{"compound": "Pt3In2", "space_group": "P6_3/mmc", "system": "point defect Bi_{Pt}, substitution level 1/24", "method": "DFT (r2SCAN)", "ΔE_sub [eV]": 2.08}
{"compound": "VAu15Cu16", "space_group": "I4/mmm", "method": "PBEsol+DMFT", "largest long-lived d-shell local moment in the paramagnetic state [μ_B]": 3.076, "max. instantaneous d moment [μ_B]": 3.324}
{"compound": "NaBaScSi2O7", "space_group": "P21/m", "system": "neutral O vacancy (site 3 of 5), 24-atom cell", "method": "DFT-PBEsol", "calculated largest energy gap near the Fermi level [eV]": 2.815, "calculated energy separation between the highest filled and lowest empty states [eV]": 2.815}
{"compound": "Ti3Co2IrRh3Al3", "space_group": "Imm2", "method": "hybrid DFT (HSE06)", "mean atomic volume [Å³ per atom]": 13.3}
{"compound": "ScVO4", "space_group": "Cmcm", "system": "point defect Ti_{V}, substitution level 1/6", "method": "hybrid DFT (HSE06)", "calculated largest energy gap near the Fermi level [eV]": 3.600, "calculated energy separation between the highest filled and lowest empty states [eV]": 0.470, "total spin magnetic moment of the cell [μ_B]": 1, "largest local spin magnetic moment μ_spin [μ_B]": 0.385, "experiment": "undoped ScVO4 (I41/amd): optical gap 3.49 eV (77 K, lowest band of the luminescence excitation spectrum)"}
{"compound": "CuIn2AsTe2", "space_group": "F222", "method": "PET-OMat-S+D3(BJ) (machine-learned potential)", "isotropic shear modulus μ (Hill approximation) [GPa]": 19.83, "polycrystalline Young's modulus (Hill) [GPa]": 52.49, "polycrystalline Poisson's ratio ν (Hill average)": 0.324, "polycrystalline longitudinal elastic wave velocity vl [km/s]": 3.598, "shear sound speed (polycrystalline) [km/s]": 1.838, "Debye temperature from elastic constants [K]": 198.7}
{"compound": "Pd3Au2Cu3", "space_group": "Pmmm", "system": "point defect Mn_{Pd} (site 2 of 3), substitution level 1/12", "method": "r²SCAN+rVV10", "DOS within ~0.4 eV of EF [states/eV per atom]": 0.395, "spin polarization near the Fermi level [%]": -3.87, "total spin magnetic moment of the cell [μ_B]": 4.848, "largest local spin magnetic moment μ_spin [μ_B]": 4.269}
{"compound": "ZrSnPt2S8", "space_group": "P-3m1", "system": "neutral Pt-on-S antisite (site 2 of 4), 36-atom cell", "method": "r²SCAN+D3(BJ)", "average displacement of first-nearest-neighbor atoms away from the defect site [Å]": -0.193, "maximum host-atom displacement Δr_max [Å]": 0.257}
{"compound": "CePd2Si2", "space_group": "I4/mmm", "system": "(100) slab, t_film = 4.1 Å", "method": "DFT-PBEsol", "DOS within ~0.2 eV of EF [states/eV per atom]": 2.197, "spin polarization near the Fermi level [%]": 60.01}
{"compound": "Nb2W2MoC5", "space_group": "P3m1", "system": "neutral point defect V_{W} (site 1 of 2), 40 atoms per supercell", "method": "DFT (r2SCAN)", "DOS within ~0.4 eV of EF [states/eV per atom]": 0.417}
{"compound": "NaAlSe2", "space_group": "I-42d", "system": "(110) slab, t_film = 9.4 Å", "method": "rev-vdW-DF2", "ionization energy [eV]": 5.69}
{"compound": "Ti2ZnAl", "space_group": "P4/mmm", "system": "(110) slab, t_film = 7.9 Å", "method": "DFT (r2SCAN)", "mean NN distance [Å]": 2.735, "height difference between the highest and lowest nuclei in the film [Å]": 6.005, "minimum distance between any two atoms [Å]": 2.714}